DFT results

## body-centered cubic Nb, (001) biaxial strain, ε = -1.5%
GFN1-xTB (tight binding) results
V/N: 19 Å^3/atom
experimental value: unstrained Nb (Im-3m): volume 17.98 Å³/atom (diffraction)

## Cl4 Hf1 in #13, (001) biaxial strain, ε = -1.5%
PBE+D3(BJ) results
V/N: 27 Å^3/atom
experimental value: unstrained Cl4 Hf1 (P2/c): volume 27.35 Å³/atom (diffraction)

## Sn8SSe3Te4 in C2/m
PET-MAD-S 1.6 (machine-learned potential) results
V/N: 30 Å^3/atom

## GeBrI in P3m1
rev-vdW-DF2 results
V/N: 32 Å^3/atom

## Cd3 Se2 Te2 Zn1 in #156, -4.5% [0001] uniaxial strain
PBE results
V/N: 31 Å^3/atom

## YScAl2O6 in P-3m1
r²SCAN results
V/N: 11 Å^3/atom

## Cu2 Lu1 Si2 in #139
PBE results
V/N: 15 Å^3/atom

## Al1 C2 Nb1 in #174
PET-OMat-S (machine-learned potential) results
V/N: 12 Å^3/atom

## Ag2 Nb1 O6 Ta1 in #146, (0001) biaxial strain, ε = -1%
PBEsol results
V/N: 12 Å^3/atom

## Li1 O3 Os1 in #167
LAK results
V/N: 10 Å^3/atom

## CdMnS2 in Cm, +1.2% uniaxial strain along [100]
PET-OMat-S (machine-learned potential) results
V/N: 24 Å^3/atom

## C1 Li4 O6 Zr1 in #5, under an applied pressure of 16 GPa
PET-MAD-S 1.6 (machine-learned potential) results
V/N: 9 Å^3/atom

## AuInSe2 in P3m1
PW91 results
V/N: 30 Å^3/atom

## Ge1 Pb2 Sn1 in #25
PET-MAD-S 1.6 (machine-learned potential) results
V/N: 35 Å^3/atom

## CoNiPI in P3m1
PBE results
V/N: 21 Å^3/atom

## Al1 As1 Fe1 N1 in #156
SCAN results
remark: not the ground state
V/N: 16 Å^3/atom

## Ba2NF in P-3m1, +3% biaxial strain in the (0001) plane
PBEsol results
V/N: 23 Å^3/atom

## Ge1 Si1 Ta1 Ti1 in #25
PET-OMAD-S (machine-learned potential) results
V/N: 16 Å^3/atom

## Ge1 O4 Te1 in #65, under an applied pressure of 5 GPa
PBE results
V/N: 12 Å^3/atom

## SrSi2 in P4132
PET-OMAD-S (machine-learned potential) results
V/N: 23 Å^3/atom
experimental value: volume 23.04 Å³/atom (diffraction)

## Mg1 Pb1 S2 in #156
r²SCAN+rVV10 results
V/N: 28 Å^3/atom

## Al6 Nb1 Ti1 in #65, -0.5% [100] uniaxial strain
optB88-vdW results
V/N: 16 Å^3/atom

## C1 Ge2 Si3 in #8
GFN1-xTB (tight binding) results
V/N: 18 Å^3/atom

## Te2 Zr1 in #164
LDA results
V/N: 28 Å^3/atom